Calculated properties

[r2SCAN+rVV10] CsIO3 (R3m): calculated least direct gap = 3.31 eV; vs experiment: band gap 4.2 eV (powder)
[HSE06] HgBaCs2Sb2 (Pmc2_1): calculated least direct gap = 0.51 eV
[HSE06] MoTeO5 (C2): calculated least direct gap = 3.59 eV
[HSE06] Cs3H3S2 (P4/mmm): calculated least direct gap = 4.37 eV
[HSE06] AgTlSe (Cmce): calculated least direct gap = 1.13 eV
[HSE06] zinc-blende CuCl (F-43m): calculated least direct gap = 2.41 eV; vs experiment: band gap 3.4 eV
[HSE06] ScCuTe2 (P6_3mc): calculated least direct gap = 1.53 eV, density = 5.67 g/cm³, energy above competing phases = -41 meV/atom
[HSE06] AgLiTe (Pnma): calculated least direct gap = 1.38 eV
[HSE06] ordered Rb0.5K0.5IO3 (R3): calculated least direct gap = 5.73 eV
[HSE06] NiGe3P4 (P-43m): calculated least direct gap = 0.49 eV
[HSE06] ordered Mg0.5Cd0.5SnO3 (R3): calculated least direct gap = 3.34 eV, density = 6.62 g/cm³, energy above competing phases = 41 meV/atom
[HSE06] KAsO2 (Pbcm): calculated least direct gap = 5.15 eV
[HSE06] TaLaSiO6 (P312): calculated least direct gap = 5.30 eV
[HSE06] ThZnTeO6 (Pna2_1): calculated least direct gap = 4.49 eV, density = 7.66 g/cm³, energy above competing phases = 23 meV/atom
[HSE06] nitronium nitrate (N2O5) (P6_3/mmc): calculated least direct gap = 3.32 eV
[HSE06] Ni3Na2S4 (Fddd): calculated least direct gap = 2.07 eV
[r2SCAN+U] K3NaNi2O8 (P-3m1): calculated least direct gap = 0.94 eV
[HSE06] Hg2GeSe4 (I-4): calculated least direct gap = 1.25 eV; vs experiment: band gap 1.17 eV (powder, UV-vis diffuse reflectance)
[r²SCAN] Cs3HTe (Pm-3m): calculated least direct gap = 2.84 eV
[HSE06] Sn4AuCs3 (Pmmn): calculated least direct gap = 1.17 eV
[HSE06] AlBiF6 (R-3): calculated least direct gap = 7.04 eV
[HSE06] Mo2PoO8 (P3m1): calculated least direct gap = 4.53 eV
[HSE06] NiAsP (Cc): calculated least direct gap = 1.51 eV
[HSE06] YHI2 (P63/mmc): calculated least direct gap = 3.91 eV
[HSE06] TcTlO4 (Pnma): calculated least direct gap = 3.45 eV, calculated band gap with spin-orbit coupling = 3.29 eV
[HSE06] TlYSe2 (R3m): calculated least direct gap = 2.77 eV, calculated band gap with spin-orbit coupling = 1.45 eV
[HSE06] Li2CdZnP2 (R3m): calculated least direct gap = 1.81 eV
[HSE06] K4Po3 (P63mc): calculated least direct gap = 1.20 eV
[HSE06] NbKO3 (R3m): calculated least direct gap = 4.11 eV
[HSE06] TlOCl (Pmmn): calculated least direct gap = 2.20 eV
[HSE06] ZrPI (R-3m): calculated least direct gap = 1.06 eV
[HSE06] BeICl (Pna2_1): calculated least direct gap = 5.94 eV